Simulation summary

Al₈Te₂Se₃S₃ in Cm, atomically thin sheet, 1 layer; PET-OMAD-S+D3(BJ) (machine-learned potential); cleavage energy: 0.43 J/m²
Sb₂AsPO₈, atomically thin sheet; r²SCAN; mean distance to the nearest neighbour: 1.676 Å; height between the outermost atoms: 3.221 Å; lattice constant a: 4.847 Å; lattice constant b: 6.844 Å; mean distance from As to its 4 nearest neighbours: 1.694 Å; mean distance from P to its 4 nearest neighbours: 1.541 Å
InAl2GaO6 in Cm; PBEsol; density: 5.072 g/cm³; mean distance to the nearest neighbour: 1.828 Å; lattice constant a: 12.45 Å; lattice constant b: 3.086 Å; lattice constant c: 5.843 Å; β of the conventional cell: 102.6 °
(112̄0) In₂PSb surface in P3m1, 6.7 Å film; PBE; surface energy: 0.35 J/m²
(010) In₂AlP₂As surface in Cm, 4.1 Å film; PBE+D3; electron affinity: 3.42 eV
tetragonal SrTiO₃ in I4/mcm; PBE; lattice constant a: 5.550 Å; lattice constant c: 7.888 Å; density: 5.016 g/cm³; mean distance to the nearest neighbour: 2.108 Å; mean distance from Sr to its 12 nearest neighbours: 2.782 Å [lab value: a = 5.511, c = 7.796 Å (diffraction); SrTiO3 (isometric, Pm-3m): density 5.13 g/cm³ (single crystal)]
CoSi₂, film, in (111) orientation,, about 9 Å thick, with W for the outermost Si; PBEsol; net magnetic moment: 0.15 μB per atom
Ga₂ScN₃ in Cm; PBE; transverse speed of sound in a polycrystal: 3.733 km/s; elastic Debye temperature: 532.6 K
WSSe in Cm, sheet, 2 layers; PBE+D3(BJ); cleavage energy: 0.57 J/m²
Ag₃Pt in Pm3̄m; LDA; formation energy: 0.02 eV per atom
AgNO₂ in Imm2, atomically thin sheet, 3 layers; PBE+D3(BJ); electron affinity: 5.69 eV
(010) Ni₂GaBi surface in Pmc2₁, 12.0 Å film; PBEsol; mean distance to the nearest neighbour: 2.427 Å; distance between the film's outermost nuclei: 10.62 Å; shortest distance between two atoms: 2.366 Å
Ti₂Ag in I4/mmm, indium-on-silver substitution, 1 in 9; PET-OMAD-S (machine-learned potential); substitution energy: -0.38 eV
InSb, (110) film, about 9 Å thick; HSE06@PBE; calculated smallest direct gap: 1.325 eV
NaLiTa2O6 in R3; PBEsol; bulk modulus: 85 GPa
(112̄0) SnSi₄C₃Ge₂ surface in R3m, 7.0 Å film; PBE; surface energy: 0.78 J/m²
Ni₂GeSi in Pmn2₁; PBE (remark: without LO-TO splitting); highest zone-center phonon frequency: 379 cm⁻¹
TaMoN in P4/nmm, O substituting for N, 1 in 8; PBE; lattice constant a: 3.096 Å; lattice constant c: 7.829 Å; mean distance from the doped site to its 6 nearest neighbours: 2.272 Å; change in volume per atom: 0.288 %
HfCoIrSi2 in Cmme; r²SCAN; net magnetic moment: 0.09 μB per atom
RuPtCoAl₃ in P4mm, nickel-on-ruthenium substitution, 1 in 4; PBEsol; lattice constant a: 2.979 Å; lattice constant c: 8.659 Å; mean distance from the doped site to its 14 nearest neighbours: 2.713 Å; change in volume per atom: -0.785 %
KIn₂Ga in F4̄3m; TPSS; formation energy: 0.05 eV per atom
β-TeO₂ in Pbca, atomically thin sheet, 2 layers; PBEsol+D3(BJ); mean electron effective mass: 0.49 electron masses
CsKAg₄Cl₄IBr in Pm, neutral oxygen interstitial, 24-atom cell, from the pure elements; PBE+D3(BJ) (remark: doubtful: it includes the strain energy of another functional's geometry); formation energy: 0.66 eV
(001) MnWO₄ surface in P2/c, 5.0 Å film; PBE (remark: doubtful: it includes the strain energy of another functional's geometry); surface energy: 0.73 J/m²